r²SCAN+rVV10 predicts that Eu₂Pb₃Te₅ (space group I4/mmm) has a V/N of 34.5 Å^3/atom. In the lab, Bi2Se3 (R-3m) shows a volume of 28.38 Å³/atom (diffraction). HSE06+D3 gives Bi₂Se₃ (space group C2/m) a V/N of 27.9 Å^3/atom. DFT (r2SCAN) gives SnNi₂La₅ (space group I4/mcm) a V/N of 28.4 Å^3/atom. DFT (r2SCAN) gives Ta₄O₇Cl₅ (space group Pmmm) a V/N of 22.5 Å^3/atom. DFT (r2SCAN) gives Ta₂HfB₆ (space group P6₃/mmc) a V/N of 9.3 Å^3/atom. Experimentally, Ca5Sb3 (P63/mcm) has a volume of 31.02 Å³/atom (diffraction). DFT (PBE) gives Ca₅Sb₃ (space group P6₃/mcm) a V/N of 31.1 Å^3/atom. DFT (r2SCAN) gives Ni₄SrO₅ (space group R3̄m) a V/N of 10.2 Å^3/atom. DFT (PBE) gives Mo₂VTi (space group F4̄3m) a V/N of 15.2 Å^3/atom. hybrid DFT (HSE06) predicts that Ni₃LiO₄ (space group Cmmm) has a V/N of 8.8 Å^3/atom. DFT (r2SCAN) gives NaLiSb2O4 (space group P-1) a V/N of 16.6 Å^3/atom. DFT (r2SCAN) gives MoAlLa₂O₆ (space group P2₁/c) a V/N of 12.1 Å^3/atom. DFT (r2SCAN) gives Ta₂Li₄S₇ (space group Cm) a V/N of 19.0 Å^3/atom. r²SCAN+U gives CaMn2F6 (space group P-3m1) a V/N of 12.2 Å^3/atom. DFT (r2SCAN) gives ZnPtRhLi (space group F4̄3m) a V/N of 13.1 Å^3/atom. DFT (r2SCAN) predicts that NpRb₃O₅ (space group P4/mmm) has a V/N of 20.2 Å^3/atom. DFT (r2SCAN) predicts that PdCs₂Cl₂F₄ (space group I4/mmm) has a V/N of 22.7 Å^3/atom. DFT (r2SCAN) gives ThMnCuGe2 (space group Cmme) a V/N of 18.2 Å^3/atom. r²SCAN+rVV10 gives PdBaF₄ (space group I4/mcm) a V/N of 17.0 Å^3/atom. When AlO2H (Pnma) is measured, the volume is 7.37 Å³/atom (diffraction). DFT (PBE) predicts that AlO₂H (space group R3m) (no spin) has a V/N of 8.1 Å^3/atom. DFT (PBE) predicts that ScLiK₂Sb₂ (space group Ibam) has a V/N of 32.9 Å^3/atom. DFT (r2SCAN) gives Fe₄ZrP₂H (space group P4̄n2) a V/N of 11.5 Å^3/atom. DFT (r2SCAN) predicts that Ta₂AgLiO₆ (space group I4/mmm) has a V/N of 11.4 Å^3/atom. DFT (r2SCAN) predicts that MnPS₄ (space group I4̄) has a V/N of 22.9 Å^3/atom. DFT (r2SCAN) predicts that NbCo4Pt3 (space group P-4m2) has a V/N of 13.4 Å^3/atom. DFT (r2SCAN) gives Al₄Zn₂Li₄Si₅ (space group I4̄) a V/N of 17.1 Å^3/atom. When Al2Se3 (Cc) is measured, the volume is 24.63 Å³/atom (diffraction). HSEsol predicts that Al₂Se₃ (space group Cmc2₁) has a V/N of 23.1 Å^3/atom. r²SCAN+rVV10 gives Ag₅TlSe₃ (space group P4/mbm) a V/N of 21.4 Å^3/atom. DFT (r2SCAN) predicts that Ni₉O₈Cl₂ (space group R3̄m) has a V/N of 10.5 Å^3/atom. DFT (PBE) gives IrRh₂Mn₂ (space group I4/mmm) a V/N of 13.4 Å^3/atom. DFT (r2SCAN) predicts that EuSO₄ (space group P2₁/c) has a V/N of 13.2 Å^3/atom. DFT (r2SCAN) predicts that RhLaB (space group P2₁3) has a V/N of 17.8 Å^3/atom. DFT (r2SCAN) gives Ni7Te4 (space group P-4m2) a V/N of 15.7 Å^3/atom.